Al$_{2}$InGaAsSb$_{3}$ in Amm2, in the Al$_{2}$InGaPSb$_{3}$ lattice by PBEsol (remark: without LO-TO splitting) -> top optical phonon 333 cm⁻¹
ZrSe$_{2}$I$_{2}$ in C2/m, +2% equibiaxial strain in (001), other strain components zero by HSE06+D3(BJ) (remark: without LO-TO splitting) -> top optical phonon 331 cm⁻¹
HfMo in Fd$\bar{3}$m by HISS (remark: without LO-TO splitting) -> top optical phonon 192 cm⁻¹
Al$_{2}$CO in P$\bar{4}$m2 by PET-OMAD-S (machine-learned potential) (remark: without LO-TO splitting) -> top optical phonon 785 cm⁻¹
Ca$_{2}$BiBr in R$\bar{3}$m, uniaxial strain ε = +1% along [0001] by LDA (remark: without LO-TO splitting) -> top optical phonon 212 cm⁻¹
Be$_{3}$Mn$_{3}$Se$_{4}$Te$_{2}$ in P3m1 by MACE-MPA-0 (machine-learned potential) (remark: not the ground state; without LO-TO splitting) -> top optical phonon 461 cm⁻¹
VNb$_{2}$ in Cmmm by PET-MAD-S 1.6 (machine-learned potential) (remark: without LO-TO splitting) -> top optical phonon 228 cm⁻¹
Sr$_{2}$Au$_{3}$Ge in R$\bar{3}$m, biaxially strained by +1.5% in the (0001) plane by HSE06 (remark: without LO-TO splitting) -> top optical phonon 139 cm⁻¹
Mg$_{2}$GeO$_{4}$ in Imma by r2SCAN (remark: without LO-TO splitting) -> top optical phonon 713 cm⁻¹ [observed: Mg2GeO4 (Fd-3m): highest zone-centre phonon = 777 cm⁻¹ (powder, Raman)]
Si2Ge3C in Imm2, at 10 GPa by LDA (remark: without LO-TO splitting) -> top optical phonon 713 cm⁻¹
γ-GaSe in R3m by LDA (remark: without LO-TO splitting) -> top optical phonon 312 cm⁻¹ [observed: highest zone-centre phonon = 307.4 cm⁻¹ (γ, single crystal, 298 K, A1 mode, Raman scattering)]
KPN2 in Fd-3m by r2SCAN (remark: without LO-TO splitting) -> top optical phonon 1335 cm⁻¹
In5P2As2Sb in Cm, +0.8% uniaxial strain along [100] by r2SCAN (remark: without LO-TO splitting) -> top optical phonon 312 cm⁻¹
glaserite-type K$_{3}$ScV$_{2}$O$_{8}$ by PBEsol (remark: without LO-TO splitting) -> top optical phonon 956 cm⁻¹
Sc$_{2}$Zr$_{3}$Zn$_{2}$ in R3m by PET-MAD-S 1.6 (machine-learned potential) (remark: without LO-TO splitting) -> top optical phonon 222 cm⁻¹
Hg$_{2}$Cd$_{4}$S$_{3}$Se$_{3}$ in P3m1 by SOGGA (remark: without LO-TO splitting) -> top optical phonon 287 cm⁻¹